Calculated properties

1. Ca3 Pb1 Se4 [R-3m, No. 166]: r²SCAN calculated density 4.94 g/cm^3, energy relative to competing phases 13 meV per atom, cohesive energy (E_coh) 4.30 eV atom⁻¹
2. Ga1 Se1 Y2 [Cmcm, No. 63]: Boltzmann equation in the hybrid HSE06 (remark: without scattering by electrons; metallic, and in good metals electrons carry most of the heat; the lattice part leaves out scattering by electrons, so may be too high) HSE06 Boltzmann-transport lattice thermal conductivity anisotropy (highest/lowest direction) at room temperature 2.29, smallest principal value of the HSE06 BTE lattice thermal conductivity tensor at room temperature 6.16 W/(m K), orientationally averaged κ_ph at room temperature from the BTE with HSE06 force constants 11.09 W/(m K), κ_l,avg (HSE06, T = 300 K, grain size 20 nm) 4.46 W/(m K)
3. As2 In1 Ni7 [I4/mmm, No. 139]: r²SCAN volume per atom 12.9 Å³ per atom
4. Ge6 Mn6 Sc1 [P6/mmm, No. 191]: r²SCAN shear modulus 101 GPa, Young's modulus of elasticity 243 GPa
5. La4ThBi5 [I4/m], (310) surface: r²SCAN+rVV10 surface energy per unit area 0.68 J m-2
6. Y3ScO [Pm-3m]: r²SCAN calculated density 4.64 g/cm^3, energy relative to competing phases 97 meV per atom, cohesive energy (E_coh) 5.04 eV atom⁻¹, density of states at the Fermi level 0.87 per eV per atom
7. Be1 Se5 Y6 [C2/m, No. 12]: phonons alone in r²SCAN, at 300 K r2SCAN electron mean free path at room temperature 8.0 nm
8. Be1 Mg1 Se2 [Pna2_1, No. 33]: r²SCAN calculated Kane energy at the minimum direct band gap 4.41 eV
9. Hf2 Li3 O10 V3 [P-1, No. 2]: r²SCAN+U calculated density 5.66 g/cm^3, energy relative to competing phases 108 meV per atom
10. Mn1 Pt6 Zr1 [P4/mmm, No. 123]: r²SCAN shear modulus 94 GPa, Young's modulus of elasticity 247 GPa
11. N2 Nb1 Zr1 [R-3m, No. 166]: r²SCAN width of the energy window where the principal components of Re ε differ in sign 0.02 eV, CIELAB chroma 5, lightness L* 93, redness (a*) 0.00, b* (yellowness/blueness) 5, lowest principal plasma energy 6.63 eV
12. cubic BaTiO3 [Pm-3m, No. 221], gap: G0W0, wavelength: 248, period: 100, width: 30, height: 150: Meep, on r²SCAN with the gap of G0W0 from r²SCAN wire-grid polarizer extinction ratio at 248 nm 25.6 dB, pass-axis transmittance of the wire grid at 248 nm 45 %
13. Al2 Ge1 Mg1 N4 [I-42m, No. 121]: a model fitted to full electron-phonon transport (PBEsol, on bands fitted to HSE06's, with spin-orbit coupling) highest direction-averaged electron power factor (PF), modelled by a fit to full matrix elements 37 μW/(cm K²)
14. I1 Li1 [P6_3mc, No. 186]: phonons at Γ and the response to a field (r²SCAN+rVV10) static permittivity entered in the AMSET transport calculation 4.8, effective phonon energy for polar optical scattering 42 meV
15. HgZnO2 [R-3m]: Boltzmann equation in the hybrid HSE06 wave-like tunneling fraction of κ_L at room temperature from the Boltzmann transport equation with HSE06 3.15 %, HSE06 Boltzmann-transport lattice thermal conductivity anisotropy (highest/lowest direction) at room temperature 2.12, smallest principal value of the HSE06 BTE lattice thermal conductivity tensor at room temperature 5.06 W/(m K), mean relative phonon linewidth at room temperature (BTE, HSE06) 4.70 %, directionally averaged HSE06 κ_L at room temperature 6.95 W/(m K)
16. Se4 Ta1 [C2/c, No. 15]: r²SCAN+rVV10 volume per atom 24.0 Å³ per atom
17. Cu2 Ga2 La1 [I4/mmm, No. 139], spin-orbit: if heavy: r²SCAN with the coupling to phonons Sommerfeld constant from r2SCAN with any spin-orbit coupling correction included 11.62 mJ/(mol K²)
18. orthorhombic Mo2C: isotropic Eliashberg theory in r²SCAN superconducting critical temperature T_c from the isotropic Eliashberg equations 6.3 K [measured: superconducting temperature 2.68 K (by resistivity, on a polycrystal)]
19. Mg2C3 [Pnnm]: r²SCAN shear modulus 49 GPa, Young's modulus of elasticity 127 GPa
20. Hf1 S2 Zr1 [R-3m, No. 166]: r²SCAN+rVV10 current spin polarization (I_maj − I_min)/(I_maj + I_min) 0.00 %, root mean square Fermi velocity 8.95 10⁵ m/s, smallest principal plasma frequency 8.42 eV, resistivity scaling figure of merit ρ_0 × λ 6.4 10⁻¹⁶ Ω m², resistivity × electron MFP, best axis 6.3 10⁻¹⁶ Ω m², worst-axis ρλ product 6.6 10⁻¹⁶ Ω m²
21. PtAg3 [Pm-3m], (110) surface: r²SCAN surface energy per unit area 1.26 J m-2
22. Ca7In3N2 [Cmmm]: r²SCAN, with independent particles k_film(193 nm) 1.35, optical constant n of the film at a wavelength of 193 nm 0.90, layer thickness d (OD = 3, λ = 193 nm) 84 nm
23. Ba1 Cu2 Sb2(110) surface [P4/nmm, No. 129]: r²SCAN E_vac − E_F 3.61 eV
24. As1 Na2 O4 Rb1 [I-42m, No. 121]: Boltzmann equation in r²SCAN ratio of coherence conductivity κ_c to total lattice thermal conductivity κ_L at room temperature (BTE with the r2SCAN functional) 11.75 %, lattice thermal conductivity anisotropy κ_max/κ_min at room temperature (r2SCAN) 1.4, minimum over directions of the r2SCAN lattice thermal conductivity (LTC) at room temperature 1.80 W/(m K), mean relative phonon linewidth at room temperature (r2SCAN) 3.9 %, orientation-averaged phonon thermal conductivity at room temperature from r²SCAN Boltzmann transport calculations 2.28 W/(m K)